evGW0@r²SCAN predicts that tetragonal AlLi2O4Y [I-42m, no. 121] has a theoretical bandgap energy of 7.6 eV.
Experimentally, HgTe (phase not stated) has a density of 8.1 g/cm³ (4 K). r²SCAN gives cinnabar-type mercury telluride an a-axis length of 4.675 Å, a cell parameter along the c axis of 10.39 Å, a volumetric mass density of 8.316 g/cm3 and a mean nearest-neighbour (NN) spacing of 2.716 Å.
r²SCANh predicts that tetragonal CaCu2Se4Si [I-42m, no. 121] has a theoretical bandgap energy of 2.3 eV.
TASK predicts that tetragonal AgMgRbTe2 [I-4m2, no. 119] has a theoretical bandgap energy of 3.2 eV.
BEEF-vdW predicts that monoclinic Ag2AlCo3 [C2/m, no. 12] has a magnetization M of 0.8 Bohr magnetons per atom.
HSE06 gives orthorhombic Cd2PbTe3 [Imm2, no. 44] a theoretical bandgap energy of 1.8 eV.
Measurements on AgAlSe2 (I-42d) find a band gap of 2.55 eV. HSE06 predicts that trigonal silver aluminum selenide (AgAlSe2) [P3m1, no. 156] has a theoretical bandgap energy of 1.8 eV.
r²SCAN gives Ti2SiGe [P2/m] a mean density of states in a window of roughly ±0.2 eV centred on EF of 0.521 states/eV per atom, a Drude ħω_p (rms average over x, y and z) of 4.440 eV and a mean ρ0 × λ over crystal directions of 13.79 10⁻¹⁶ Ω m².
r²SCAN gives hexagonal CaO3Zn2 [P6_3mc, no. 186] a ΔHf of -2.0 eV/atom.
r²SCAN predicts that tetragonal Ag2CaSnTe4 [I-42m, no. 121] has a theoretical bandgap energy of 0.9 eV.
PET-OMat-S (machine-learned potential) predicts that orthorhombic AlMnSn [Pnma, no. 62] (-1.6% isotropic strain within the (001) plane) has a lowest optical-branch frequency at the BZ center (negative for an imaginary mode) of 84.29 cm^-1.
r²SCAN gives orthorhombic In3N7Sc4 [Immm, no. 71] a cell volume per atom of 12 Å³ per atom.